[DFT (r2SCAN)] LaInSe3 (space group P21/m, #11): static dielectric constant κ = 20.7
[DFT-PBEsol] In3BN2P2 (space group P-4m2, #115), -1.5% equibiaxial strain in (001): average volume per atom = 16.3 A^3/atom
[optB88-vdW] KCu4S3 (space group P4/mmm, #123): average volume per atom = 17.5 A^3/atom
[Stillinger-Weber (force field)] Hg4SSe3 (space group P3m1, #156): average volume per atom = 27.3 A^3/atom
[DFT (LDA)] CdN6 (space group C2): electron effective mass = 0.70 m0
[SevenNet-0 (machine-learned potential)] Ti3VCr2N6 (space group C2/m, #12): E_f = -1.18 eV/atom
[DFT-PBEsol] Na2Mg2Si2O7 (space group P-31m): elastic modulus C33 = 285.2 GPa, elastic modulus C44 = 41.70 GPa, ν (Hill average) = 0.266, longitudinal wave velocity of the polycrystalline aggregate = 8.032 km s⁻¹, polycrystalline transverse sound velocity = 4.538 km s⁻¹, Debye temperature from elastic constants = 680.9 K
[rev-vdW-DF2] PtAl7 (space group Fm-3m) (remark: doubtful): density of states within about 0.2 eV of the Fermi energy = 0.407 states/eV per atom
[DFT (r2SCAN)] Ba2Ga2Al2Se7S (space group Cm, #8): D_calc = 4.322 g/cc, nearest-neighbor distance averaged over all atoms = 2.513 angstrom, cell length a = 11.44 angstrom, unit-cell parameter b = 11.42 angstrom, lattice parameter c = 6.195 angstrom, cell angle beta (conventional cell) = 90.48 °
[r²SCAN+rVV10] Ta2NiIrPt2Zn2 (space group C222, #21), -1.6% equibiaxial strain in (001): density of states within about 0.2 eV of the Fermi energy = 0.562 states/eV per atom, total energy per atom referenced to zero strain = 9.819 meV atom⁻¹, average in-plane stress (σxx + σyy)/2 (tensile > 0) = -6.948 GPa
[MS1] Ca2La2Ag2SeS5 (space group Cm) (remark: doubtful: it includes the strain energy of another functional's geometry): E_f = -1.65 eV/atom
[DFT (LDA)] AgAl5 (space group P1, #1) (remark: doubtful): density of states within about 0.2 eV of the Fermi energy = 0.369 states/eV per atom
[DFT (r2SCAN)] Ba5Bi2OTe (space group P4/mmm, #123): electron effective mass = 0.25 m0
[HISS+SOC] Ba3Lu4O9 (space group R32, #155): theoretical smallest valence-to-conduction band gap at the same k-point = 5.436 eV [observed: Ba3Lu4O9 (R3): band gap = 5.64 eV (powder, diffuse reflectance)]
[DFT (LDA)] Ba3NF3 (space group P21/m) (remark: doubtful: it includes the strain energy of another functional's geometry): E_f = -2.83 eV/atom
[DFT (r2SCAN)] MgCd3Te3Se (space group Pm, #6): hole effective mass (harmonic mean over directions) = 0.345 m0, Γ-point frequency of the computational cell's topmost phonon branch = 259.9 cm^-1
[HSE06+D3(BJ)] SbSeBr (space group R3m, #160): average volume per atom = 28.7 A^3/atom
[DFT-PBEsol] Na2SeS (space group P63mc): longitudinal wave velocity of the polycrystalline aggregate = 3.924 km s⁻¹, polycrystalline transverse sound velocity = 2.182 km s⁻¹, Debye temperature from elastic constants = 253.7 K
[DFT-PBEsol] Al5PSb4 (space group Imm2, #44): theoretical smallest valence-to-conduction band gap at the same k-point = 0.675 eV
[DFT (r2SCAN)] HfPdGa (space group P-6m2, #187) (remark: doubtful): average band velocity magnitude at EF = 4.463 10⁵ m/s
[PET-OMat-S (machine-learned potential)] ZrPd (space group P4/nmm, #129): average volume per atom = 19.0 A^3/atom
[DFT (r2SCAN)] Hg3PClI2 (space group Pm, #6): D_calc = 6.755 g/cc, nearest-neighbor distance averaged over all atoms = 2.598 angstrom, cell length a = 6.867 angstrom, unit-cell parameter b = 4.528 angstrom, lattice parameter c = 7.379 angstrom, cell angle beta (conventional cell) = 98.97 °
[PBEsol+DMFT] Hf4ZrTiN4 (space group P2/m, #10): largest paramagnetic-state d-shell local moment at long times = 0.052 μB, largest instantaneous d-shell magnetic moment = 1.410 μB, ratio of the quasiparticle effective mass to the band mass = 1.037
[DFT-PBEsol] Pr2Ag2ZnHgGa4 (space group C222, #21): density of states within about 0.2 eV of the Fermi energy = 1.811 states/eV per atom, spin polarisation of the electronic states near the Fermi level = 75.83 %, max. atomic spin moment ms = 2.014 μB